First-principles data

crystal; symmetry; system; method; remark; ω_max(Γ) [cm^-1]; experiment
SnSi9; I-4; same cell size and shape as GeSi9; GFN1-xTB (tight binding); without LO-TO splitting; 478; -
MgInGaTe4; I-4; -; PET-OMat-S (machine-learned potential); without LO-TO splitting; 240; -
Sb3AlNAs3; Cm; +3% biaxial strain in the (001) plane; SOGGA; without LO-TO splitting; 659; -
HgTe (mercuric telluride); P42/mnm; -; DFT-r2SCAN; without LO-TO splitting; 135; HgTe (zinc blende, F-43m): highest zone-centre phonon = 116 cm⁻¹ (film, 1.5 K, resonant Raman scattering)